Simulation summary

Calculations on CaZn$_{2}$ (space group Imma) with rVV10 yield an enthalpy of formation of -0.34 eV/atom. Experiment gives it a formation enthalpy of -22.5 kcal/mol (298 K).

Calculations on wolframite-type MgWO4 (space group P2/c) (on the r2SCAN structure) with AFQMC (remark: in a supercell of 12 atoms, carried to the infinite crystal by the RPA) yield a volume of 10.9 Å³ per atom. Experiment gives it a volume of 11.00 Å³/atom (diffraction).

Calculations on rock-salt PbSe (space group Fm-3m) with BEEF-vdW yield a volume of 30.9 Å³ per atom. When it is measured, the volume is 28.45 Å³/atom (120 K, diffraction).

Calculations on pyrope (Mg$_{3}$Al$_{2}$Si$_{3}$O$_{12}$) with r2SCAN, Reuss's bound at 300 K yield a K$_{0}$ of 167 GPa. As measured, it has a bulk modulus of 171 GPa (pyrope, static compression XRD).

Calculations on SrGa$_{2}$S$_{4}$ (space group Fddd) with vdW-DF-cx yield an enthalpy of formation of -1.24 eV/atom.

With rVV10, we obtain for 1T-NiTe2 (space group P-3m1) a P-wave velocity of 3.35 km/s, a transverse acoustic velocity of 1.75 km/s and a Debye temperature T$_{D}$ of 194 K.

With HSE06+D3, we obtain for tetragonal MgH$_{2}$ a computed VBM–CBM gap of 4.88 eV.

With r2SCAN+D3, we obtain for ilmenite FeTiO$_{3}$ (space group R-3) a shear modulus of a randomly oriented polycrystal of 74.1 GPa, a Young's modulus (isotropic average) of 199 GPa, a Poisson's ratio (polycrystalline average) of 0.339, an elastic constant C$_{11}$ of 347 GPa, an elastic constant C$_{12}$ of 166 GPa and an elastic constant C$_{13}$ of 146 GPa.

With HSEsol, we obtain for KH (space group Fm-3m) a computed smallest direct gap of 4.35 eV.

With LDA, we obtain for BaMgF$_{4}$ (space group Cmc2$_{1}$) a shear modulus of a randomly oriented polycrystal of 35.6 GPa, a Young's modulus (isotropic average) of 90.6 GPa, a Poisson's ratio (polycrystalline average) of 0.272, an elastic constant C$_{11}$ of 161 GPa, an elastic constant C$_{12}$ of 40.4 GPa and an elastic constant C$_{13}$ of 73.6 GPa. In the lab, it shows a shear modulus of 33.18 GPa (orthorhombic, 293 K, Hill average of measured single-crystal constants, ultrasonic pulse) and a Poisson's ratio of 0.269 (orthorhombic, 293 K, Hill average of measured single-crystal constants, ultrasonic pulse).

With r²SCAN, we obtain for FePS3 (space group C2/m) a lattice parameter along the a axis of 5.894 Å, a cell length b of 10.346 Å, a c-axis lattice parameter of 6.941 Å and a unit-cell angle β of 106.49 degrees. When it is measured, a = 5.947, b = 10.3, c = 6.722 Å (monoclinic C2/m layered, diffraction, on the paper's own axes).

Calculations on tetragonal BaMoO$_{4}$ with LDA yield a high-frequency relative permittivity of 3.79.

With optB86b-vdW, we obtain for hexagonal La$_{2}$O$_{3}$ (space group P-3m1) an elastic constant C$_{33}$ of 131 GPa, an elastic constant C$_{44}$ of 64.5 GPa and an elastic constant C$_{66}$ of 41.4 GPa.

Calculations on MAX-phase Ti$_{2}$AlN with r2SCAN+rVV10 yield a volume of 13.0 Å³ per atom.

Calculations on zircon-type NdVO$_{4}$ with HSE06+D3 yield a lattice parameter along the a axis of 7.291 Å and a c-axis lattice parameter of 6.389 Å. Experiment gives NdVO4 (I41/amd) a = 7.331, c = 6.436 Å (zircon, powder XRD Rietveld).

Calculations on NbF$_{5}$ (space group C2/m) with RPBE (remark: it relaxed far from the starting structure) yield an enthalpy of formation of -3.06 eV/atom. As measured, NbF5 (C2/m) has a formation enthalpy of -1813.8 kJ/mol (298 K).